First-principles data

Task: estimate the LDA result for WC (Cmcm).
Answer: volume 10.9 Å³/atom
Measurements on WC (P-6m2) find a volume of 10.32 Å³/atom (diffraction).

Q: What does r2SCAN give for monoclinic MgZn2SeTeS (#8)?
A: The volume is 24.7 Å³/atom.

Task: estimate the r2SCAN result for orthorhombic YbAgRuSi2 (#22) (remark: doubtful).
Answer: volume 17.1 Å³/atom

Task: estimate the PBEsol result for orthorhombic ZnSiN2 (Pna21) (+1% biaxial strain in the (001) plane).
Answer: volume 10.4 Å³/atom

Task: estimate the PET-OMAD-S (machine-learned potential) result for tetragonal HfIr2In (#139).
Answer: volume 16.6 Å³/atom

Task: estimate the PET-MAD-S 1.6 (machine-learned potential) result for Fr2CsBiH2F4 (I4/mmm).
Answer: volume 26.0 Å³/atom

Task: estimate the SevenNet-0 (machine-learned potential) result for trigonal NaCaInF6 (#143).
Answer: volume 12.2 Å³/atom

Task: estimate the PBEsol result for orthorhombic YZr3 (#25).
Answer: volume 24.1 Å³/atom

Task: estimate the LAK result for SnPb (P4/mmm).
Answer: volume 32.6 Å³/atom

Task: estimate the PET-OMat-S (machine-learned potential) result for Ba2Sr4Se3Te3 (C2/m).
Answer: volume 36.7 Å³/atom

Task: estimate the LDA result for orthorhombic Ni2Al (#36) (under 2.5 GPa).
Answer: volume 11.0 Å³/atom

Task: estimate the PET-OMAD-S (machine-learned potential) result for orthorhombic TiMo (#35).
Answer: volume 15.6 Å³/atom